First-principles data

Al1 Zn1 (space group No. 166), biaxial ε∥ = +2%, (0001) plane; DFT (PBE); DOS within ~0.2 eV of EF: 0.317 states/eV per atom; avg. Fermi velocity vF: 14.15 10⁵ m/s; average of the two in-plane principal stresses (tension taken as positive): 1.846 GPa
Ge1 Sc2 Te4 (space group No. 160), +4.5% shear deformation between [1-100] and [0001]; rev-vdW-DF2; DOS within ~0.2 eV of EF: 0.230 states/eV per atom; total energy per atom referenced to zero strain: 3.533 meV atom⁻¹; shear stress σs: 0.880 GPa
Bi2 Ge2 Te5 (space group No. 8), -2.4% biaxial strain in (001), no Poisson relaxation; HSE06@PBE (remark: doubtful: the k-points may have missed a band edge, or a crossing of bands); calculated lowest direct bandgap: 0.469 eV
As2 Ga1 Hg1 Zn1 (space group No. 10); DFT (PBE); cell volume per atom: 22 Å3/atom
Ca2OS (space group P-4m2); rev-vdW-DF2; E_f: -2.1 eV atom⁻¹
GaAl3N4 (space group P3m1), -1.5% biaxial strain in the (0001) plane; GW (G0W0@PBE); calculated VBM–CBM gap: 4.9 eV [experiment: Al0.75Ga0.25N (alloy, wurtzite, P63mc): band gap = 5.25 eV (film, 300 K, deep-UV photoluminescence)]
rock-salt ZnO (space group Fm-3m), +1% biaxial strain in the (001) plane, other dimensions held; PET-MAD-S 1.6+D3(BJ) (machine-learned potential); lowest optical phonon frequency at Γ (imaginary shown as negative): 235.0 1/cm
In2AlN3 (space group Cmc21), +1% biaxial strain in the (001) plane; DFT-LDA; calculated VBM–CBM gap: 0.5 eV
Co1 Ge2 Pt1 Si2 (space group No. 166); DFT (PBE); DOS within ~0.2 eV of EF: 0.231 states/eV per atom
C4 Si1 Sn3 (space group No. 215), +1.6% biaxial strain in (001), no Poisson relaxation; DFT-LDA; directional harmonic mean hole mass ⟨1/mh*⟩⁻¹: 0.500 m₀; total energy per atom referenced to zero strain: 8.036 meV atom⁻¹; average of the two in-plane principal stresses (tension taken as positive): 5.548 GPa
Co1 Fe1 (space group No. 221), +3% [111] uniaxial strain; MACE-MPA-0 (machine-learned potential); total energy per atom referenced to zero strain: 10.85 meV atom⁻¹; σ (uniaxial, tension positive): 9.698 GPa
Se1 Te1 Zr1 (space group No. 156), external pressure of 2 GPa; DFT (PBE); density of states at the Fermi level: 0.293 states/eV per atom; avg. Fermi velocity vF: 4.506 10⁵ m/s
Mn2 Se1 Te1 (space group No. 187); DFT (PBE); lattice parameter a: 3.922 Å; length of lattice vector c: 6.339 Å; crystal density: 6.224 g cm⁻³; avg. NN distance rNN: 2.733 Å; shortest bond length from Te to its first coordination sphere: 2.829 Å; maximum first-shell bond length around tellurium: 2.829 Å
Al4 C2 Ge1 (space group No. 160), external pressure of 9 GPa; DFT (PBE); crystal density: 3.622 g cm⁻³; avg. NN distance rNN: 2.086 Å; ΔV/V: -8.796 %
Ge1 O8 Si1 Zr2 (space group No. 47); DFT-LDA; directional harmonic mean hole mass ⟨1/mh*⟩⁻¹: 2.119 m₀
Hf2 O8 Ta1 W1 (space group No. 35); DFT (PBEsol); DOS within ~0.4 eV of EF: 0.523 states/eV per atom
Hf1 Se4 Sn1, atomically thin sheet, using the HfSnS4 cell parameters; DFT (PBE); work function φ: 5.5 eV
NbSnS2Se2 (space group P3m1); rev-vdW-DF2; cell volume per atom: 22 Å3/atom
B1 Cs1 Se3 (space group No. 14), -1% [010] uniaxial strain; MACE-MPA-0+D3(BJ) (machine-learned potential); cell volume per atom: 28 Å3/atom [experiment: unstrained B1 Cs1 Se3 (P21/c): volume = 28.56 Å³/atom (diffraction)]
Bi1 O3 Ru1 (space group No. 160); DFT (PBE); magnetic moment per atom: 0.2 μB per atom
Ga1 Si1 (space group No. 186); r2SCAN meta-GGA (remark: doubtful); relative energy vs. the I-4m2 polymorph: -51.13 meV atom⁻¹
Ga1 O3 Sc1 (space group No. 161), -3% [0001] uniaxial strain; HSE06 hybrid DFT; calculated lowest direct bandgap: 5.732 eV
iridium diselenide (space group No. 164), biaxial ε∥ = -1.2%, (0001) plane; SCAN (remark: doubtful: it includes the strain energy of another functional's geometry); total energy per atom referenced to zero strain: 3.856 meV atom⁻¹
Cr1 K1 O3 Y1 (space group No. 44); DFT (PBE) (remark: not the ground state); magnetic moment per atom: 0.5 μB per atom
Sn2GeSeTe2 (space group P3m1); DFT-LDA; lowest optical phonon frequency at Γ (imaginary shown as negative): 52.95 1/cm
germanium monosulfide, atomically thin sheet; BLYP; electron affinity (EA): 2.9 eV
Al1 Cu2 Ga1 O4 (space group No. 164); HSE06 hybrid DFT; calculated VBM–CBM gap: 2.7 eV [experiment: CuAl0.5Ga0.5O2 (alloy, R-3m): band gap = 2.84 eV (optical absorption)]
Cd3 Li1 (space group No. 221); DFT (PBEsol); C44: 24.30 GPa; νH: 0.346; longitudinal sound speed in the polycrystalline material: 3.110 km/s; transverse sound velocity vt of the polycrystalline aggregate: 1.507 km/s; Debye temperature from elastic constants: 187.9 K
C2 O6 Sn1 (space group No. 21); r2SCAN meta-GGA (remark: doubtful); directional harmonic mean hole mass ⟨1/mh*⟩⁻¹: 1.868 m₀
tetragonal diiron arsenide; DFT (PBE); calculated VBM–CBM gap: 0.0 eV [experiment: band gap = 0 eV (metallic, no gap)]
C1 N2 V1 Zr2 (space group No. 156); DFT (PBE); cell volume per atom: 11 Å3/atom
B1 N2 Sc1 (space group No. 8); rev-vdW-DF2; average distance from the Sc site to its first coordination shell: 2.105 Å